In the lab, unstrained Ni6BSi2 (P-62m) shows a volume of 10.38 Å³/atom (diffraction). Ni6BSi2 in P-62m (-0.8% uniaxial strain along [0001]) was studied in PET-MAD-S 1.6 (machine-learned potential), where its cell volume per atom equals 10.0 Å³/atom.
Within PBE+U, CrZnCdO<sub>4</sub> in P4<sub>3</sub>22, #95 is found to have a cell volume per atom of 12.0 Å³/atom.
Within DFT (LDA), RuMn in Amm2, #38 is found to have a cell volume per atom of 11.7 Å³/atom.
Within DFT-PBEsol, MgCuMn₄O₈ in F4̄3m is found to have a maximum local spin moment of 2.156 Bohr magnetons.
Within DFT-r2SCAN, a nanosheet of ordered Hf<sub>0.5</sub>Ti<sub>0.5</sub>STe<sub>0.25</sub>Se<sub>0.75</sub> (uniaxial ε = +1.5% along the shortest lattice translation) is found to have a calculated direct band gap of 0.318 eV.
Ga2AlAs3 in Imm2 (+4.5% biaxial strain in the (001) plane, other dimensions held) was studied in GFN1-xTB (tight binding), where its elastic strain energy equals 32.96 meV/atom and its average of the two in-plane principal stresses (tension taken as positive) equals 4.627 GPa.
Within DFT-r2SCAN, ordered W<sub>0.25</sub>Mo<sub>0.75</sub>C in P6<sub>3</sub>/mmc, #194 is found to have a calculated band-gap energy of 0.00 eV.
Within DFT-r2SCAN, a nanosheet of WSeTe (biaxially strained in plane by +4.5%) is found to have a lowest q = 0 optical phonon frequency ν<sub>opt</sub> (minus sign if imaginary) of 135.9 cm-1.
In<sub>4</sub>CdAs<sub>4</sub>S in R3m, #160 ((10-10)-plane biaxial strain: +1.5%) was studied in r²SCAN+D3(BJ), where its calculated band-gap energy equals 0.00 eV.
B<sub>4</sub>N<sub>3</sub>P in P-6m2, #187 was studied in DFT-PBEsol, where its hole effective mass m<sub>h</sub>* harmonically averaged over directions equals 0.075 mₑ.
Within PET-OMat-S (machine-learned potential), Co<sub>3</sub>IrSi<sub>4</sub> in Pm, #6 (remark: without LO-TO splitting) is found to have a maximum zone-center phonon frequency (no LO-TO splitting) of 457 cm-1.
Within rigid-ion Morse (force field), MgZn3O4 in Amm2 (-2.4% biaxial strain in the (010) plane) is found to have an elastic strain energy of 9.807 meV/atom and an average of the two in-plane principal stresses (tension taken as positive) of -5.434 GPa.
Within DFT-HSE06, a sheet of MoTeSe is found to have a calculated band-gap energy of 0.39 eV.
A nanosheet of ScSbSe<sub>2</sub>Te was studied in DFT-PBEsol, where its cell parameter a equals 3.984 Å, its mean nearest-neighbour (NN) spacing equals 2.790 Å and its thickness d from the bottommost to the topmost atom equals 6.711 Å.
thallium bismuth sulfide in R-3m, #166 ((0001)-plane biaxial strain: +1.5%) was studied in PET-OMat-S (machine-learned potential) (remark: without LO-TO splitting), where its maximum zone-center phonon frequency (no LO-TO splitting) equals 229 cm-1.
Ta2IrCo5 in Amm2 was studied in MACE-MPA-0 (machine-learned potential), where its B<sub>0</sub> equals 258 GPa.
Ti<sub>2</sub>ScKO<sub>6</sub> in Amm2, #38 was studied in SevenNet-l3i5 (machine-learned potential) (remark: without LO-TO splitting), where its maximum zone-center phonon frequency (no LO-TO splitting) equals 762 cm-1.
Within MACE-MPA-0 (machine-learned potential), LiSbO<sub>2</sub> in R-3m, #166 is found to have a cell volume per atom of 13.0 Å³/atom.
ordered GaTe<sub>0.75</sub>S<sub>0.25</sub> in P3m1, #156 ((0001)-plane biaxial strain: -3%) was studied in PET-OMat-S+D3(BJ) (machine-learned potential) (remark: without LO-TO splitting), where its maximum zone-center phonon frequency (no LO-TO splitting) equals 303 cm-1.
NbTi<sub>2</sub>CN<sub>2</sub> in Amm2, #38 ((100)-plane biaxial strain: -1%) was studied in DFT-PBE, where its average DOS within approximately ±0.4 eV of the Fermi level equals 0.375 states/eV per atom.
Within GFN1-xTB (tight binding), Co<sub>3</sub>PtSi<sub>4</sub> in Pm, #6 is found to have a lowest q = 0 optical phonon frequency ν<sub>opt</sub> (minus sign if imaginary) of 94.85 cm-1.
Within EAM (force field), Fe3Co2 in P4/mmm is found to have a cell volume per atom of 11.4 Å³/atom.
Within DFT-PBEsol, a nanosheet of ordered W<sub>0.5</sub>Mo<sub>0.5</sub>S<sub>2</sub> (biaxially strained in plane by +2.25%) is found to have a valence band maximum below the vacuum level of 5.77 eV.
ScNaRbCsF<sub>6</sub> in P4/nmm, #129 was studied in rev-vdW-DF2, where its formation energy from the elements equals -3.43 eV atom⁻¹.